First-principles data

crystal & space group & system & expt. & method & remark & result \\
\hline
Sc₄NbV₃Si₄ & I-42m, no. 121 & - & - & PBEsol & - & volume 16.6 Å^3/atom \\
HgPAs & R3m & - & - & PBEsol & - & frequency of the lowest Γ-point optical mode (negative values denote imaginary frequencies) 19.75 cm⁻¹ \\
TaCuGe & P6₃/mmc, no. 194 & - & - & HISS & - & volume 14.5 Å^3/atom \\
Mn4ZnSSeTe3 & Cm & - & - & r2SCAN & not the ground state & magnetization M 2.00 μ_B/atom \\
Ba2MgSeO6 & Fm-3m & - & - & AM05 & - & volume 12.5 Å^3/atom \\
Ga₅AlN₆ & Cmmm, no. 65 & +1% (001) biaxial strain & - & r2SCAN & - & cell parameter a 4.231 angstrom; b 12.71 angstrom; c-axis length 4.149 angstrom; mass density 6.844 g/cm³; average distance from each atom to its closest neighbor 2.073 angstrom; shortest Al–X distance (X in the first shell) 2.067 angstrom \\
Pt₂CuGa & P4/mmm, no. 123 & - & - & HSE06 & - & density of states N(E) averaged over approximately EF ± 0.2 eV 0.167 states/eV per atom; average band velocity magnitude at EF 6.292 10⁵ m/s \\
Heusler ScPd2Sn & Fm-3m & - & band gap 0 eV (a metal, no gap) & PBEsol & - & calculated VBM–CBM gap 0.00 eV \\
InGaTe & P3m1 & -2% uniaxial strain along [0001] & - & AM05 & - & density of states N(E) averaged over approximately EF ± 0.2 eV 0.311 states/eV per atom; average band velocity magnitude at EF 7.582 10⁵ m/s \\
Cd₃Hg₅S₆Se₂ & P3m1, no. 156 & - & - & PET-OMat-S (machine-learned potential) & - & frequency of the lowest Γ-point optical mode (negative values denote imaginary frequencies) 15.00 cm⁻¹ \\
SnS & Cmc2₁, no. 36 & -4.5% (001) biaxial strain & unstrained SnS (α, herzenbergite): band gap 1.1 eV (bulk) & LDA & - & calculated VBM–CBM gap 0.77 eV \\
ScCu₂GaO₄ & P-3m1, no. 164 & +2.25% biaxial strain in (0001), no Poisson relaxation & - & r2SCAN & - & strain-induced change in total energy 10.70 meV per atom; mean in-plane stress σ∥ (positive = tensile) 6.389 GPa \\